DFT results

PET-OMat-S (machine-learned potential) run on MnNi5 (Imm2) (remark: not the ground state) finished: V/N = 11.1 Å³ per atom
r²SCAN run on CuZnInSe3 (Cm) finished: V/N = 23.9 Å³ per atom
GFN1-xTB (tight binding) run on titanium diselenide (TiSe2) (R3m) (remark: doubtful: it relaxed to a cell whose proportions differ from the given one's by over 8%) finished: V/N = 19.2 Å³ per atom [experiment: TiSe2 (P-3m1): volume 21.80 Å³/atom (diffraction)]
rev-vdW-DF2 run on V2Se3SH2 (Pm) finished: V/N = 14.6 Å³ per atom
HSEsol run on Sc5SeS4 (Immm), -1.5% axial strain in the [100] direction finished: V/N = 17.4 Å³ per atom
GGA-PBEsol run on ZrSi (Cmmm) finished: V/N = 17.5 Å³ per atom [experiment: ZrSi (Cmcm): volume 17.49 Å³/atom (diffraction)]
GGA-PBEsol run on Sr2Pt6Si (C2/m) finished: V/N = 18.2 Å³ per atom
r²SCAN run on Zr2Mo3Ni (R-3m) finished: V/N = 17.1 Å³ per atom
HSE06+D3 run on C4H2N4S4 (C2/c), at 3 GPa finished: V/N = 12.6 Å³ per atom [experiment: C4H2N4S4 (C2/c) at ambient pressure: volume 15.05 Å³/atom (291 K, diffraction)]
HSE run on FeRh2In3 (P4/mmm) (remark: not the ground state) finished: V/N = 16.5 Å³ per atom
rev-vdW-DF2 run on Sb2STe2 (Cm), at 4.5 GPa finished: V/N = 26.3 Å³ per atom
r2SCAN+rVV10 run on Ge2Ga2S5 (P-3m1), -2.4% isotropic strain within the (0001) plane finished: V/N = 18.5 Å³ per atom
r²SCAN run on In3Sc2N5 (C2/m), +2% uniaxial strain along [001] finished: V/N = 12.4 Å³ per atom
LDA run on Ni2SSe2 (R-3m), at 6 GPa finished: V/N = 14.5 Å³ per atom
GGA-PBEsol run on Ba4Cu2Au (P1), atomic ordering with P1 symmetry finished: V/N = 36.5 Å³ per atom
GGA-PBEsol run on Ta2W3Ge (Cmmm) finished: V/N = 16.0 Å³ per atom